Computed values

With LDA, we obtain for Ir2BaP2 in I4/mmm, #139 a mean atomic volume of 19 A^3/atom. As measured, it has a volume of 19.58 Å³/atom (diffraction).
With LDA, we obtain for ScIn2AlN4 in Cmmm a wavenumber of the lowest-lying optical phonon at the Brillouin zone centre (negative if imaginary) of 110.0 cm-1.
With HSEsol, we obtain for BeTe in F-43m a calculated Eg of 2.5 eV. In experiments on it, the band gap is 2.8 eV.
With PW91, we obtain for WRb in Pm-3m, #221 a mean atomic volume of 28 A^3/atom.
With PBEsol, we obtain for LiI in Fm-3m, #225 a highest zone-center phonon frequency of the computed cell of 317.6 cm-1.
With WC, we obtain for KO3Br in R3m (+3.6% biaxial strain in the (0001) plane, other dimensions held) a hole conductivity effective mass (directional harmonic mean) of 3.438 mₑ.
With r²SCAN, we obtain for hcp Mg in P63/mmc, #194 (+1% biaxial strain in the (0001) plane) an out-of-plane (c-axis) ρλ product of 9.935 10⁻¹⁶ Ω m², an E_strained − E_unstrained of 1.656 meV/atom and a mean in-plane stress σ∥ (positive = tensile) of 0.896 GPa.
With PBE, we obtain for NaCl-type HfC a density of states within about 0.4 eV of the Fermi energy of 0.148 states/eV per atom, a Drude plasma energy ħω_p averaged over directions of 3.546 eV and a product of resistivity and electron mean free path, averaged over directions of 27.36 10⁻¹⁶ Ω m².
Calculations on B32 AlLi (+2% biaxial strain in the (001) plane) with PBEsol yield a density of states within about 0.2 eV of the Fermi energy of 0.171 states/eV per atom, an average Fermi velocity of 6.029 10⁵ m/s, a Drude plasma energy ħω_p averaged over directions of 3.193 eV, a basal-plane Drude plasma energy ħω_p of 3.457 eV, a Drude plasma energy ħω_p along the c axis of 2.588 eV and a product of resistivity and electron mean free path, averaged over directions of 34.28 10⁻¹⁶ Ω m².
With PET-OMAD-S (machine-learned potential), we obtain for delafossite InCuO2 in R-3m a mean atomic volume of 14 A^3/atom. Measurements on InCuO2 (R-3m) find a volume of 13.60 Å³/atom (diffraction).
With PBEsol, we obtain for Cu2TaTi in Pmmm, #47 (on the lattice of TiTaAl2) a mean distance to the closest neighbouring atom of 2.784 angstrom and a mean bond length between the Cu site and its 12 nearest neighbours of 2.831 angstrom.
Calculations on Al2PAs in P3m1 (+2.4% biaxial strain in the (0001) plane) with GW (G0W0 from PBE) yield a calculated minimum direct energy gap of 2.352 eV.
With r²SCAN, we obtain for Au5Li in F-43m, #216 a mean atomic volume of 19 A^3/atom.
Calculations on ZnSe in P63/mmc, #194 with WC (remark: doubtful: it includes the strain energy of another functional's geometry) yield an energy difference ΔE with respect to the zincblende phase of 272.9 meV/atom.
Calculations on GaYN2 in P3m1, #156 with PET-OMat-S (machine-learned potential) yield a second-order elastic constant C44 of 27.09 GPa, a VRH Poisson's ratio of 0.376, a longitudinal wave velocity of the polycrystalline aggregate of 5.670 km/s, a vt (polycrystal) of 2.527 km/s and a Debye temperature (elastic) of 343.0 K.
With rSCAN, we obtain for CuAu-ordered In0.5Ga0.5P an average electron effective mass of 0.11 mₑ. Experimentally, In0.5Ga0.5P (alloy, F-43m) has an electron mass of 0.092 m_e (film, optically detected cyclotron resonance).
Calculations on BeZn2S3 in P3m1 (+3% biaxial strain in the (10-10) plane, other dimensions held) with PBEsol yield an average electron effective mass of 0.20 mₑ.
With PBEsol, we obtain for CaC2 in I4/mmm, #139 a second-order elastic constant C11 of 104.3 GPa, a second-order elastic constant C12 of 31.92 GPa, a second-order elastic constant C13 of 16.97 GPa, a second-order elastic constant C33 of 249.9 GPa and a second-order elastic constant C44 of -2.11 GPa.
With PBEsol, we obtain for Ti2Pt2GeSi in P-4m2 (+2.25% shear strain between [001] and [110]) a mean distance to the closest neighbouring atom of 2.528 angstrom, a minimum first-shell distance around Ti of 2.514 angstrom and a longest Ti–neighbour distance in the first coordination sphere of 2.582 angstrom.
Calculations on MoHfN2 in P-6m2, #187 with r²SCAN (remark: doubtful) yield a bulk resistivity at room temperature of 138 micro-ohm cm.
Calculations on B2AsSb in R3m (+3% biaxial strain in the (11-20) plane) with HSE06@PBE yield a calculated minimum direct energy gap of 1.731 eV.
Calculations on Al3N2P in P3m1, #156 with PET-OMAD-S (machine-learned potential) yield a bulk modulus of 135 GPa.
Calculations on ordered Ga0.5Al0.5N in P4/mmm, #123 (-3% uniaxial strain along [001]) with PET-OMat-S (machine-learned potential) yield a wavenumber of the lowest-lying optical phonon at the Brillouin zone centre (negative if imaginary) of 201.5 cm-1, a direction-averaged lattice contribution to the thermal conductivity at 300 K of 18.14 W m-1 K-1, a phonon thermal conductivity perpendicular to the c-axis at 300 K of 19.89 W m-1 K-1, a phonon thermal conductivity along the c-axis at 300 K of 14.64 W m-1 K-1 and a direction-averaged lattice contribution to the thermal conductivity at 300 K with every element isotopically pure of 18.27 W m-1 K-1.
Calculations on ordered Sc0.5Al0.5N in R3m, #160 with PBEsol (remark: doubtful) yield an average electron effective mass of 1.79 mₑ.
With LDA, we obtain for ScCo2Si2 in I4/mmm a calculated Eg of 0.0 eV.
With PBEsol, we obtain for CuAl2 in P-3m1, #164 an a-axis length of 2.833 angstrom, a c-axis lattice parameter of 6.172 angstrom, a theoretical density of 4.548 g/cm^3 and a mean distance to the closest neighbouring atom of 2.547 angstrom. Measurements on CuAl2 (θ, I4/mcm) find a density of 4.36 g/cm³.
Calculations on wurtzite SiC (-1.2% uniaxial strain along [0001]) with revPBE yield an E_strained − E_unstrained of 2.523 meV/atom and a uniaxial stress σ (positive in tension) of -6.246 GPa.
Calculations on Al3InP2As2 in P-4m2, #115 with PBE0 yield a calculated Eg of 2.7 eV.
With PBEsol, we obtain for TaHf2C2N in P-3m1, #164 a ΔHf of -1.2 eV atom⁻¹.
Calculations on zinc-blende AlP in F-43m (-1.5% biaxial strain in the (001) plane) with SCAN yield a calculated minimum direct energy gap of 4.017 eV. Experimentally, unstrained AlP (F-43m) has a smallest direct gap of 3.56 eV (300 K).
With PBEsol, we obtain for cubic SnMg2 (+3% biaxial strain in the (001) plane) a theoretical density of 3.490 g/cm^3, a mean distance to the closest neighbouring atom of 2.959 angstrom, a minimum first-shell distance around Sn of 2.959 angstrom, a longest Sn–neighbour distance in the first coordination sphere of 2.959 angstrom and a strain along the (001) plane normal of -2.241 %. When unstrained SnMg2 (antifluorite, Fm-3m) is measured, the density is 3.53 g/cm³.
Calculations on HgAl2Se4 in I-4 (on the lattice of HgAl2S4) with PET-MAD-S 1.6 (machine-learned potential) yield a bulk modulus of 71 GPa. As measured, unstrained HgAl2Se4 (defect chalcopyrite, I-4) has a bulk modulus of 66 GPa.